First-principles data

Task: estimate the HSE06 result for In2At3 (I4_1/amd).
Answer: calculated Eg 0.0 eV

Task: estimate the r2SCAN result for Co4Ni4AsP3 (I4mm) (remark: doubtful: the average over energy may be far from the value at the Fermi level itself, and can even change the other way).
Answer: DOS near EF (about ±0.4 eV) 0.356 states/eV per atom

Task: estimate the r2SCAN result for InAl2N3 (P-3m1) (uniaxial strain ∥ [1-100]: +2%).
Answer: frequency of the lowest Γ-point optical mode (negative values denote imaginary frequencies) 155.4 1/cm, Tr(κL)/3 at room temperature 12.58 W/m-K, basal-plane (⊥ c) lattice thermal conductivity at room temperature 13.04 W/m-K, κL along the c axis at room temperature 11.64 W/m-K and isotropic average of the lattice thermal conductivity tensor at room temperature in the absence of isotopic disorder 12.59 W/m-K

Q: What does AK13 give for Cs4Au2BiSb (Amm2)?
A: The calculated Eg is 2.1 eV.

Q: What does r2SCAN give for K2PbSnP2 (P3m1)?
A: The crystal density is 4.235 g cm⁻³, the mean nearest-neighbor separation is 2.857 Å, the cell length a is 4.080 Å, the length of lattice vector c is 12.68 Å and the average of the 3 shortest interatomic distances from the P site is 2.687 Å.

Task: estimate the vdW-DF3-opt2 result for Ca3SeTe2 (Immm).
Answer: directionally averaged hole effective mass (harmonic mean) 0.337 m_e

Q: What does WC give for CsTl2I3 (P-3m1)?
A: The Debye temperature ΘD from the average sound velocity is 97.04 K.

Q: What does r2SCAN give for InAl3 (C2/m)?
A: The DOS near EF (about ±0.2 eV) is 0.405 states/eV per atom, the mean Fermi speed is 12.87 10⁵ m/s, the direction-averaged ωp is 11.76 eV and the ρ0λ averaged over transport directions is 5.775 10⁻¹⁶ Ω m².

Q: What does PBEsol give for Al5Bi3Se3 (Pmm2)?
A: The E_form is -0.2 eV per atom.

Task: estimate the r2SCAN result for CuTaN2 (P4/mmm).
Answer: crystal density 11.28 g cm⁻³, mean nearest-neighbor separation 2.090 Å, cell length a 3.098 Å, length of lattice vector c 4.180 Å and average of the 6 shortest interatomic distances from the Cu site 2.157 Å

Q: What does HSE06+BSE give for CaGe4O9 (C2) (+1% biaxial strain in the (010) plane)?
A: The index of refraction n at a wavelength of 589 nm accounting for electron-hole attraction is 1.881.

Task: estimate the PBEsol result for BaCaLi2Zn2 (P-3m1).
Answer: mean atomic volume 26 Å³/atom

Q: What does LDA give for ZrTiSnS6 (P3m1)?
A: The calculated Eg is 0.4 eV.

Q: What does r2SCAN give for InB4NAs4 (R3m) ((10-10)-plane biaxial strain: -1.2%) (remark: without LO-TO splitting)?
A: The highest optical phonon frequency at Γ is 968 1/cm.

Q: What does PBEsol give for CaMnF6 (R-3m) (at the lattice parameters of SrMnF6) (remark: without LO-TO splitting)?
A: The highest optical phonon frequency at Γ is 600 1/cm.

Q: What does DD-RSH-CAM give for Na2SnTeO6 (R3) (uniaxial strain ∥ [0001]: -2%)?
A: The calculated Eg is 6.5 eV.

Task: estimate the HISS result for In2GaAlAs4 (Pm).
Answer: mean atomic volume 25 Å³/atom

Task: estimate the PBEsol result for Ag3SF (R3).
Answer: incompressibility 58 GPa

Task: estimate the HSE06 result for MgSiSb2 (Cm) (remark: doubtful).
Answer: calculated Eg (direct) 0.252 eV

Task: estimate the HSE06 result for InGaPAs (R3m) (-4.5% equibiaxial strain in (0001), other strain components zero).
Answer: mean nearest-neighbor separation 2.395 Å, shortest Ga–X distance (X in the first shell) 2.322 Å and longest Ga–neighbour distance in the first coordination sphere 2.403 Å

Q: What does HISS give for In (I4/mmm) (+1% uniaxial strain along [001])?
A: The calculated Eg is 0.0 eV.
Experiment gives unstrained In (I4/mmm) a band gap of 0 eV (a metal, no gap).

Q: What does CHGNet 0.3.0 (machine-learned potential) give for Cs2NaMoF6 (Fm-3m)?
A: The frequency of the lowest Γ-point optical mode (negative values denote imaginary frequencies) is 59.42 1/cm.

Q: What does PBEsol give for NaInPbO4 (I-4)?
A: The incompressibility is 31 GPa.

Q: What does OFR2 give for ScCu4Zn (F-43m)?
A: The mean atomic volume is 13 Å³/atom.